Calculated properties

## Ta2Al (space group I4/mmm, tetragonal)
rSCAN results
calculated band gap: 0.00 eV
expt.: Ta2Al (P42/mnm): band gap = 0 eV (metallic, no gap)

## Mg5Pd4Fe (space group P4/mmm)
r²SCAN results
E_form: -0.51 eV/atom

## Ru7Rh2Ni (space group P3m1), -4.5% biaxial strain in the (0001) plane
HSE06 results
mean atomic volume: 12.2 Å³ per atom

## NbCu (space group P4/nmm)
LDA results
remark: doubtful: it includes the strain energy of another functional's geometry
E_form: 0.18 eV/atom

## Ba2Ag4Sn3Pb (space group P-4m2, tetragonal)
PET-OMAD-S (machine-learned potential) results
E_form: -0.39 eV/atom

## Pb3CdSe4 (space group P4/mmm, tetragonal)
MACE-MPA-0 (machine-learned potential) results
bulk modulus B0: 45 GPa

## Mg2SiS4 (space group P-3m1, trigonal), [11-20] axis strained uniaxially by +1%
SCAN+rVV10 results
reciprocal of the direction-averaged inverse hole effective mass: 2.048 m₀

## Ti2FeIr2CuGa2 (space group P-4m2, tetragonal), -0.5% isotropic strain within the (001) plane
BEEF-vdW results
density of states N(E) averaged over approximately EF ± 0.2 eV: 0.473 states/eV per atom
spin polarization near EF: 19.65 %
maximum spin magnetic moment on a single atom: 1.522 μB
elastic strain energy: 0.599 meV atom⁻¹
average in-plane normal stress (+ tensile, − compressive): -1.200 GPa

## Nb3Pt (space group Pm-3n, cubic), in the unit cell of Hf3Pt
HISS results
density of states N(E) averaged over approximately EF ± 0.2 eV: 1.005 states/eV per atom

## monoclinic tungsten violet oxide, -0.75% isotropic strain within the (001) plane
r²SCAN results
longest center-to-vertex distance in the W coordination polyhedron: 2.091 angstrom
strain perpendicular to the (001) plane: 0.518 %

## PtIn2 (space group I4/mcm)
r²SCAN results
mean atomic volume: 20.4 Å³ per atom
expt.: PtIn2 (Fm-3m): volume = 21.37 Å³/atom (diffraction)

## HgBH5 (space group C2/c, monoclinic)
B3PW91 results
calculated minimum vertical band gap: 1.900 eV

## Al8As3Sb5 (space group R3m)
MACE-MPA-0 (machine-learned potential) results
G_VRH: 26.19 GPa
modulus of elasticity (Hill average): 68.31 GPa
C11: 96.47 GPa
C12: 38.65 GPa
C13: 36.38 GPa
C33: 108.1 GPa

## barium vanadium sulfide (space group Pm-3m, cubic), under 2 GPa
LDA results
density of states N(E) averaged over approximately EF ± 0.2 eV: 0.546 states/eV per atom
spin polarization near EF: 14.62 %

## HfPd2In (space group P4/mmm), +1.6% biaxial strain in the (001) plane, other dimensions held
LDA results
density of states N(E) averaged over approximately EF ± 0.2 eV: 0.525 states/eV per atom
average Fermi velocity: 3.903 10⁵ m/s
elastic strain energy: 8.898 meV atom⁻¹
average in-plane normal stress (+ tensile, − compressive): 5.019 GPa

## Li5HF4 (space group R-3m, rhombohedral)
SG4 results
E_form: -2.37 eV/atom

## Sn2HfCl8 (space group C2/m, monoclinic)
r2SCAN+rVV10 results
remark: doubtful: it includes the strain energy of another functional's geometry
E_form: -1.62 eV/atom

## TaS2 (space group Fmm2), on the lattice of TaSe2
r2SCAN+D3(BJ) results
mean nearest-neighbor separation: 2.500 angstrom
mean bond length between the S site and its 3 nearest neighbours: 2.504 angstrom

## Zr2OsCo (space group R-3m, rhombohedral)
r²SCAN results
remark: not the ground state
mean atomic volume: 17.2 Å³ per atom

## Na2InH5 (space group P4/mmm, tetragonal)
N12 results
remark: doubtful
ε∞ (isotropic average): 3.543
n∞ (orientational average): 1.882

## Nb6Cu7 (space group R-3m, rhombohedral)
HSE06 results
bulk modulus B0: 167 GPa

## AlGa3Sn4O14 (space group P1), on the lattice of AlGa3Ge4O14
r²SCAN results
remark: doubtful: a control may not isolate what it is meant to, or may not be quite as described
calculated band gap: 1.88 eV

## Ta2Fe3Al (space group P4/mmm, tetragonal)
LDA results
calculated band gap: 0.00 eV

## 6H-zinc sulphide, [11-20] axis strained uniaxially by -3%
HSE06 results
remark: doubtful: the cell may not be fully relaxed
calculated band gap: 3.22 eV
expt.: unstrained ZnS (6H, P63mc): band gap = 3.84 eV